formula & symmetry & theory & elastic stiffness constant C$_{33}$ [GPa] & elastic stiffness constant C$_{44}$ [GPa] & elastic stiffness constant C$_{66}$ [GPa] & measured \\
\hline
α-germanium & - & revPBE+D3 & 111 & 61.4 & 61.4 & C44 67 GPa (cubic, single crystal, 298 K, adiabatic) \\
mullite-type Bi$_{2}$Ga$_{4}$O$_{9}$ & - & SCAN & 221 & 66.1 & 77.1 & - \\
diamond cubic Si & Fd-3m & MS2 & 173 & 85.5 & 85.5 & C33 165.7 GPa (single crystal, literature standard; sample axes, axes 1 and 2 not cube axes), C44 79.59 GPa (diamond cubic, single crystal) \\
monoclinic zinc tungsten oxide & P2/c & B3LYP & 283 & 53.2 & 7.2 & - \\
spinel tritin tetranitride & - & r²SCAN+D4 & 288 & 143 & 143 & - \\
cubic gallium monoarsenide & - & vdW-DF2 & 76.8 & 40.9 & 40.9 & C44 60 GPa \\
alpha-titanium & - & r²SCANh & 214 & 67.1 & 64.3 & C33 180.7 GPa (single crystal, 300 K), C44 46.7 GPa (hcp, single crystal, 298 K), C66 35.2 GPa (hexagonal, single crystal, 298 K) \\
γ′-Ni3Al & Pm-3m & BLYP & 217 & 101 & 101 & C44 125 GPa (L1_2, single crystal, 298 K) \\